Within GFN1-xTB (tight binding), ordered Zr0.25Ti0.75O2 (#65) (-1.6% biaxial strain in the (010) plane) is found to have a mean atomic volume of 9.5 Å³ per atom.
Within PBE, NbKO3 (#221) (+0.75% biaxial strain in the (001) plane) is found to have a strain energy E_s of 1.937 meV/atom and a ⟨σ_∥⟩ (tension positive) of 3.091 GPa.
In2Zn3S6 (#156) (+2.25% uniaxial strain along [1-100]) was studied in rev-vdW-DF2, where its mean atomic volume equals 21.9 Å³ per atom. Measurements on unstrained In2Zn3S6 (P3m1) find a volume of 22.29 Å³/atom (diffraction).
Within PBEsol, CoFeBa2O6 (#225) is found to have a mean atomic volume of 11.8 Å³ per atom.
Within r2SCAN, Mg5PbS3Se3 (#8) (at 2 GPa) (remark: doubtful) is found to have a direction-averaged hole mass m_h (harmonic mean) of 1.204 m_e.
Within PBE, ZnGeN2 (#160) (remark: without LO-TO splitting) is found to have a top zone-centre optical mode of 741 cm^-1. Measurements on ZnGeN2 (Pna21) find a highest zone-centre phonon of 785.9 cm⁻¹ (single crystal, polarized micro-Raman).
WMoN2 (R3) (+1.2% biaxial strain in the (11-20) plane) was studied in PBEsol, where its mean atomic volume equals 10.0 Å³ per atom.
Within PBE, wurtzite AlN (-0.8% uniaxial strain along [11-20]) is found to have a calculated smallest valence-to-conduction band gap at the same k-point of 4.221 eV. Experimentally, unstrained AlN (wurtzite, P63mc) has a band gap of 6.28 eV (300 K).